DFT results

We ran HSE06 on C12H14N4S2 (space group #2) and found that its calculated band gap is 3.82 eV. When Ti2CrIr2CuAl2 (space group #115) is calculated with r2SCAN, the calculated band gap is 0.00 eV. We ran HSE06 on YCoRuSi2 (space group #119) and found that its calculated band gap is 0.00 eV. When TaNi7 (space group P-6m2) is calculated with r2SCAN, the calculated band gap is 0.00 eV. When C24H30Ho2O18P6 (space group #2) is calculated with r²SCAN+rVV10 (remark: 4f levels left out), the calculated band gap is 4.14 eV. When Cs6Po2Se (space group #71) is calculated with HSE06, the calculated band gap is 2.28 eV. When CaLaNi2In4 (space group Amm2) is calculated with r2SCAN, the calculated band gap is 0.00 eV. When CaBeB14 (space group Imma) is calculated with HSE06, the calculated band gap is 1.42 eV. We ran HSE06 on Li2PbCdBr6 (space group R3) and found that its calculated band gap is 3.95 eV. When LiSbBr4 (space group #10) is calculated with r²SCAN+rVV10, the calculated band gap is 1.98 eV. When Tl2MgF4 (space group I4/mmm) is calculated with HSE06, the calculated band gap is 4.70 eV. We ran HSE06 on TaSbO4 (space group #36) and found that its calculated band gap is 3.91 eV. When TaSbO4 (Pna21) is measured, the band gap is 3.7 eV (powder, diffuse reflectance). We ran HSE06 on CaSbF5 (space group #57) and found that its calculated band gap is 6.15 eV. When Cu3Se2Br (space group #9) is calculated with HSE06, the calculated band gap is 0.00 eV. We ran HSE06 on Ca(BH4)2 (space group P42/m) and found that its calculated band gap is 6.58 eV. We ran HSE06 on YInGa2Cl6 (space group #146) and found that its calculated band gap is 3.76 eV.